optB88-vdW run on orthorhombic MgSiN2, (010)-oriented surface, film 6.5 angstroms in thickness finished: calculated Eg = 2.71 eV [lab value: bulk MgSiN2 (wurtzite-type superstructure, orthorhombic, Pna21): band gap 5.6 eV (powder, X-ray absorption and emission spectroscopy)]
PBEsol+D3 run on As2Se3 in C2/m, sheet, 3 layers finished: calculated Eg = 0.65 eV [lab value: bulk As2Se3 (amorphous): optical gap 1.75 eV (approximate)]
DFT (r2SCAN) run on anatase HfO2 finished: calculated Eg = 4.93 eV [lab value: HfO2 (monoclinic, P21/c): band gap 6.0 eV (approximate)]
hybrid DFT (HSE06) run on Mg2ZnO3 in Immm, orthorhombic, (010)-oriented surface, film 8.6 angstroms in thickness finished: calculated Eg = 3.94 eV